MnAu2F8 (P2_1/c, no. 14)
functional: r2SCAN+U
formation energy per atom: -1.71 eV atom⁻¹

Li3La3Sb4 (I-43d, no. 220)
functional: r2SCAN+rVV10
formation energy per atom: -1.05 eV atom⁻¹

LuNiO3 (P21/c)
functional: r2SCAN+U
maximum local magnetic moment: 1.49 Bohr magnetons
μ0M: 0.23 T
FM stabilisation energy against the most favourable competing order: 26 meV per magnetic atom
lab value: ordered moment 1.4 μB (monoclinic P21/n, for Ni, larger-moment Ni site, charge-ordered)

K2BiO2Cl (P2/c)
functional: HSE06+D3
formation energy per atom: -1.62 eV atom⁻¹

NaLaCu2P2 (P6_3/mmc, no. 194)
functional: r2SCAN meta-GGA
net magnetic moment μ: 0.00 μB/atom

K3SeS2 (P-62m, no. 189), start: HSE06
functional: derived from G₀W₀@HSE06
G0W0 correction to the HSE06 band gap: 1.64 eV

Ti2AlB2 (P-6m2)
functional: r2SCAN meta-GGA
net magnetic moment μ: 0.00 μB/atom

NbVN (P4/nmm), no spin
functional: r2SCAN meta-GGA
B0: 278 GPa

UO2(OH)2·H2O (P2_1/m, no. 11)
functional: r2SCAN+rVV10
V/N: 11.2 Å3/atom

Zr5MnGa3 (P6_3/mcm, no. 193), double counting: fixed, kelvin: 600
functional: PBEsol+DMFT at 600 K with a fixed double counting, paramagnetic
band gap of the paramagnetic state from DMFT: 0.0 eV
maximum persistent local moment μ_loc (one Cartesian component, paramagnetic DMFT): 3.8 Bohr magnetons
largest equal-time local moment along one axis in DMFT: 3.91 Bohr magnetons

AuMo2S4Br (Cmm2, no. 35)
functional: r2SCAN+rVV10
B0: 41 GPa

ZrNi5 (P6/mmm, no. 191)
functional: DFT (PBE)
formation energy per atom: -0.30 eV atom⁻¹
lab value: ZrNi5 (F-43m): formation enthalpy -209.9 kJ/mol (powder, calorimetry)

Zr4Ni5Sn4 (R3m, no. 160)
functional: DFT (PBE)
crystal density: 7.90 g/cm3
crystal binding energy relative to isolated atoms: 5.33 eV atom⁻¹
Fermi-level density of states: 0.31 per eV per atom

CrNi3 (I4/mmm, no. 139)
functional: r2SCAN meta-GGA
maximum local magnetic moment: 2.35 Bohr magnetons
absolute DOS spin polarization at EF: 0.0 %

Ba2Ag3O4Br2 (I4/mmm, no. 139)
functional: r2SCAN meta-GGA
crystal density: 5.50 g/cm3
E_hull (compound itself excluded from the hull): 64 meV/atom
crystal binding energy relative to isolated atoms: 3.75 eV atom⁻¹
Fermi-level density of states: 0.12 per eV per atom

OsReBr6 (P-31m, no. 162)
functional: r2SCAN meta-GGA
net magnetic moment μ: 0.00 μB/atom